First-principles data

MgCdMn2O4 (Pm, no. 6) | DFT (PBEsol) | mean distance from the Mn site to its 4 nearest neighbours: 2.034 Å
antiperovskite CdCNi3 | r2SCAN meta-GGA | density of states within about 0.2 eV of the Fermi level: 0.793 states/eV per atom
LaLuO3 (P-3m1, no. 164) | mBJ (remark: doubtful) | electron effective mass: 4.45 electron masses
InGa4Sb5 (I-4m2) | revPBE+D3(BJ) | calculated band gap: 0.0 eV
Cu3F2Br4 (I4/mmm, no. 139) | DFT (PBE) (remark: doubtful) | lattice constant c: 7.748 Å
alpha-Ti (P63/mmc) | DFT (PBEsol) | bulk modulus: 119 GPa; vs experiment: bulk modulus 105.1 GPa (α (hcp))
BaPbTi2O6 (Amm2, no. 38) | mBJ | electron effective mass: 1.02 electron masses
PdNiAg2Sn4 (P-3m1, no. 164) | r2SCAN meta-GGA (remark: doubtful: it includes the strain energy of another functional's geometry) | formation energy: -0.1 eV per atom
C (R-3m), -1.2% biaxial strain in the (0001) plane | vdW-DF2 | energy relative to the unstrained cell: 9.391 meV/atom | mean in-plane stress, positive in tension: -14.33 GPa
Y2Ru3Ni (R-3m) | PET-OMAD-S (machine-learned potential) | volume: 17 Å³ per atom
Cd3Zn3SSe5 (P3m1, no. 156) | HSEsol | calculated band gap: 1.5 eV
Sr2MnCoO6 (P4/mmm) | MACE-MPA-0 (machine-learned potential) | shear modulus (Hill average): 57.77 GPa | Young's modulus (Hill average): 148.8 GPa | elastic constant C11: 177.2 GPa | elastic constant C12: 84.42 GPa | elastic constant C13: 93.44 GPa | elastic constant C33: 157.2 GPa
FeB-type TiSi | DFT (PBEsol) | density of states within about 0.4 eV of the Fermi level: 0.402 states/eV per atom
VHfTaSe6 (P3m1, no. 156) | PBE+D3(BJ) | formation energy: -0.9 eV per atom
CeOSe (F-43m, no. 216), same cell size and shape as CeOS | DFT (PBEsol) | calculated band gap: 1.2 eV
Ce2LaO3 (P-3m1, no. 164) | DFT (PBE) | volume: 16 Å³ per atom
AuNiO2 (P6_3/mmc, no. 194) | DFT (PBEsol) | lattice constant a: 2.918 Å | lattice constant c: 12.10 Å | density: 10.71 g/cm³ | mean distance to the nearest neighbour: 1.971 Å
CsCl-type RbI (Pm-3m), +2% biaxial strain in the (001) plane, other dimensions held | RPBE | energy relative to the unstrained cell: 2.715 meV/atom | mean in-plane stress, positive in tension: 0.415 GPa
AgInCl4 (C2/m, no. 12), (100) in-plane biaxial strain of +0.75% | PBE+D3(BJ) (remark: without LO-TO splitting) | highest zone-center phonon: 278 cm⁻¹
SnGeSi2O8 (Cmm2, no. 35) | optB86b-vdW | calculated smallest direct gap: 2.599 eV
TaNbCN (P4/mmm, no. 123), (001) in-plane biaxial strain of -2.4% | r2SCAN meta-GGA | calculated band gap: 0.0 eV
LiInO2 (I4_1/amd, no. 141), +1% [001] uniaxial strain | DFT (PBE) (remark: without LO-TO splitting) | highest zone-center phonon: 532 cm⁻¹
ordered Sn0.5Ge0.5Te (Cm, no. 8) | r2SCAN meta-GGA | calculated band gap: 0.3 eV
ordered W0.5Mo0.5 (C2/m, no. 12), ε = +1.5% along [010], all other strain components zero | WC | density of states within about 0.2 eV of the Fermi level: 0.543 states/eV per atom
Ni2PdIn3 (Cmmm, no. 65), under 3 GPa | r2SCAN meta-GGA | calculated band gap: 0.0 eV
CaYbMg4Bi4 (C2/m, no. 12) | DFT (PBEsol) | formation energy: -0.6 eV per atom
NaYO2 (R-3m) | DFT (PBE) (remark: without LO-TO splitting) | highest zone-center phonon: 467 cm⁻¹
Ru2Co3Cu5 (P-6m2) | SevenNet-0 (machine-learned potential) | volume: 12 Å³ per atom
ordered Ge0.25Si0.75O2 (C2, no. 5) | DFT-LDA | electron effective mass: 0.57 electron masses
VMoO5 (P4/n, no. 85), +1.2% shear deformation between [001] and [110] | DFT (PBEsol) (remark: doubtful: the cells may differ in a second way, such as a distortion that only some of them made, so their differences needn't come from the stated change) | density of states within about 0.4 eV of the Fermi level: 0.251 states/eV per atom | spin polarisation near the Fermi level: 22.94 % | largest spin moment on one atom: 0.537 μB; vs experiment: unstrained VMoO5 (P4/n): ordered moment 0.41 μB (for V, 2 K, neutron powder diffraction)
hexagonal AgNiO2 (P6_3/mmc, no. 194) | DFT (PBEsol) | formation energy: -0.6 eV per atom
Zn4SSeTe2 (P3m1, no. 156) | Stillinger-Weber (force field) (remark: without LO-TO splitting) | highest zone-center phonon: 414 cm⁻¹